First-principles data

PET-OMat-S (machine-learned potential) predicts that A15 V3Ir in Pm-3n has an average volume per atom of 13.7 Å³ per atom. In experiments on it, the volume is 13.70 Å³/atom (diffraction).